Benchmark for La2Te4O11 (C2/c)

Formation energy. In the lab it is -3116.5 kJ/mol, or -1.9 eV/atom (formation enthalpy, 298.15 K, solution calorimetry). Calculations give -1.98 eV/atom with DFT (r2SCAN).

Volume. Measurements give 15.78 Å³/atom (diffraction). Calculations give 16.06 Å³/atom with DFT (r2SCAN).